Computed values

compound, symmetry, case, measured, functional, remark, result
rhombohedral Ag3NiMg2, "R-3m, no. 166", -, -, DFT (PBEsol), -, electronic density of states near the Fermi level (within about 0.2 eV) 0.450 states/eV per atom; Voigt–Reuss–Hill shear modulus 34.68 GPa; Young's modulus (Voigt–Reuss–Hill average) 92.74 GPa; C11 151.8 GPa; C12 78.55 GPa; C13 61.70 GPa
orthorhombic Pd5NiTa4, "Cmmm, no. 65", -, -, r2SCAN+rVV10, -, electronic density of states near the Fermi level (within about 0.2 eV) 0.652 states/eV per atom
epsilon-TaN, "P-62m, no. 189", -, -, optB86b-vdW, -, electronic density of states near the Fermi level (within about 0.2 eV) 0.098 states/eV per atom
CdSiN2, R-3m, on the lattice of CdCN2, -, DFT-LDA, -, electronic density of states near the Fermi level (within about 0.2 eV) 0.178 states/eV per atom; mean Fermi velocity ⟨vF⟩ 3.079 10⁵ m/s
MgAgInSn, P3m1, on the lattice of MgPdInSn, -, optB86b-vdW, -, electronic density of states near the Fermi level (within about 0.2 eV) 0.311 states/eV per atom; mean Fermi velocity ⟨vF⟩ 9.055 10⁵ m/s
cubic ZnAgPd2, "Fm-3m, no. 225", under 16 GPa, -, DFT-LDA, -, electronic density of states near the Fermi level (within about 0.2 eV) 0.176 states/eV per atom; mean Fermi velocity ⟨vF⟩ 9.975 10⁵ m/s
HP-SnPdLa, -, under uniaxial strain of +3% in the [11-20] direction, -, DFT (PBEsol), -, electronic density of states near the Fermi level (within about 0.2 eV) 0.283 states/eV per atom; total energy per atom referenced to zero strain 6.050 meV per atom; uniaxial stress (tension positive) 2.793 GPa
Hf4RhIn, P4/mmm, -, -, TPSS, -, electronic density of states near the Fermi level (within about 0.2 eV) 0.680 states/eV per atom
tetragonal NiRh2YB, "P4/mmm, no. 123", -, -, HISS, -, electronic density of states near the Fermi level (within about 0.2 eV) 0.052 states/eV per atom; Voigt–Reuss–Hill shear modulus 91.06 GPa; Young's modulus (Voigt–Reuss–Hill average) 236.6 GPa; C11 365.5 GPa; C12 134.0 GPa; C13 111.5 GPa
cubic CuPdLaCa, "F-43m, no. 216", -, -, revTPSS, -, electronic density of states near the Fermi level (within about 0.2 eV) 0.642 states/eV per atom; mean Fermi velocity ⟨vF⟩ 5.026 10⁵ m/s
rhombohedral Pd3Ca2Ge, "R-3m, no. 166", -, -, DFT (r2SCAN), -, "electronic density of states near the Fermi level (within about 0.2 eV) 0.291 states/eV per atom; free-carrier plasma energy averaged over all directions 4.159 eV; Drude ħω_p (ab-plane component) 3.469 eV; bare c-axis plasma frequency ωp,c 5.275 eV; direction-averaged ρλ 20.55 10⁻¹⁶ Ω m²; ρ0λ within the basal plane 27.36 10⁻¹⁶ Ω m²"
ZrTiNi, P4/nmm, -, -, SCAN, -, electronic density of states near the Fermi level (within about 0.2 eV) 1.040 states/eV per atom
rhombohedral GaCo3Sc2, "R-3m, no. 166", under uniaxial strain of +1% in the [1-100] direction, -, hybrid DFT (HSE06), -, electronic density of states near the Fermi level (within about 0.2 eV) 0.450 states/eV per atom; total energy per atom referenced to zero strain 0.577 meV per atom; uniaxial stress (tension positive) 1.440 GPa
tetragonal Ru2SrGeAs, "I4mm, no. 107", "+3% (001) biaxial strain, out-of-plane dimension fixed", -, v2-sregTM, -, electronic density of states near the Fermi level (within about 0.2 eV) 0.493 states/eV per atom
tetragonal GaTi2Sb3, "P-4m2, no. 115", -, -, DFT (PBEsol), -, electronic density of states near the Fermi level (within about 0.2 eV) 0.465 states/eV per atom; Voigt–Reuss–Hill shear modulus 75.89 GPa; Young's modulus (Voigt–Reuss–Hill average) 182.3 GPa; C11 184.9 GPa; C12 71.46 GPa; C13 49.25 GPa
PtAu2, C2/m, -2.4% uniaxial strain along [100], -, AM05, -, electronic density of states near the Fermi level (within about 0.2 eV) 0.578 states/eV per atom
Sb3GaN2As2, Amm2, on the lattice of In3GaN2As2, -, vdW-DF2, -, electronic density of states near the Fermi level (within about 0.2 eV) 0.475 states/eV per atom
monoclinic Sc3Se2O2, "C2/m, no. 12", -, -, optB88-vdW, -, electronic density of states near the Fermi level (within about 0.2 eV) 0.301 states/eV per atom
ZnNiSb, F-43m, -, -, rev-vdW-DF2, -, electronic density of states near the Fermi level (within about 0.2 eV) 0.390 states/eV per atom; mean Fermi velocity ⟨vF⟩ 8.216 10⁵ m/s; free-carrier plasma energy averaged over all directions 6.541 eV; direction-averaged ρλ 10.05 10⁻¹⁶ Ω m²
NbCd3, Pm-3m, -, -, hybrid DFT (HSE06), -, electronic density of states near the Fermi level (within about 0.2 eV) 0.370 states/eV per atom; mean Fermi velocity ⟨vF⟩ 5.489 10⁵ m/s
hexagonal In2Ni4CaLa, "P-6m2, no. 187", -, -, DFT (PBEsol), -, electronic density of states near the Fermi level (within about 0.2 eV) 0.647 states/eV per atom; Voigt–Reuss–Hill shear modulus 28.81 GPa; Young's modulus (Voigt–Reuss–Hill average) 74.99 GPa; C11 145.8 GPa; C12 82.35 GPa; C13 26.72 GPa
orthorhombic CuPtMg2, "Cmmm, no. 65", in the unit cell of Mg2PtPd, -, r2SCAN+SOC, -, electronic density of states near the Fermi level (within about 0.2 eV) 0.318 states/eV per atom
YLuHgO2, I4mm, -, -, hybrid DFT (HSE06), -, electronic density of states near the Fermi level (within about 0.2 eV) 0.166 states/eV per atom
cubic PtMnTaTi, "F-43m, no. 216", -, -, hybrid DFT (HSE06), -, electronic density of states near the Fermi level (within about 0.2 eV) 0.876 states/eV per atom; mean Fermi velocity ⟨vF⟩ 3.594 10⁵ m/s
BP, P63/mmc, at 2 GPa, -, mBEEF, -, electronic density of states near the Fermi level (within about 0.2 eV) 0.221 states/eV per atom; mean Fermi velocity ⟨vF⟩ 11.06 10⁵ m/s
1T-PdSe2, P-3m1, +0.75% shear strain between [0001] and [1-100], -, DFT (PBEsol), -, electronic density of states near the Fermi level (within about 0.2 eV) 0.405 states/eV per atom; mean Fermi velocity ⟨vF⟩ 5.740 10⁵ m/s; total energy per atom referenced to zero strain 0.048 meV per atom; shear stress 0.144 GPa
hexagonal InV2N, "P6_3/mmc, no. 194", in the unit cell of Ti2InN, -, DFT (PBEsol), -, electronic density of states near the Fermi level (within about 0.2 eV) 0.921 states/eV per atom
TiPtNi2, P4/mmm, -, -, DFT-LDA, -, electronic density of states near the Fermi level (within about 0.2 eV) 0.320 states/eV per atom; mean Fermi velocity ⟨vF⟩ 2.445 10⁵ m/s
hexagonal TiTaGe, "P-62m, no. 189", -, -, r2SCAN+rVV10, "doubtful: the average over energy may be far from the value at the Fermi level itself, and can even change the other way", electronic density of states near the Fermi level (within about 0.2 eV) 0.700 states/eV per atom
tetragonal Co4GeSi, "P4/mmm, no. 123", -, -, PBEsol+SOC, -, electronic density of states near the Fermi level (within about 0.2 eV) 1.486 states/eV per atom; highest spin magnetic moment among all atomic sites 0.277 μB; largest magnitude of the atomic orbital moment μL 0.026 μB
Sc2GeSe, R-3m, +1.12% shear strain between [0001] and [1-100], -, r2SCAN+D3(BJ)+SOC, -, electronic density of states near the Fermi level (within about 0.2 eV) 0.165 states/eV per atom; mean Fermi velocity ⟨vF⟩ 5.662 10⁵ m/s; total energy per atom referenced to zero strain 0.543 meV per atom; shear stress 0.767 GPa
B19 AuTi, -, -, "ordered moment = 0.15 μB (for Ti, at 2 K, by neutron diffraction, on a polycrystal)", AM05, -, electronic density of states near the Fermi level (within about 0.2 eV) 1.087 states/eV per atom; mean Fermi velocity ⟨vF⟩ 2.909 10⁵ m/s; spin polarisation near the Fermi level 9.17 %; highest spin magnetic moment among all atomic sites 0.401 μB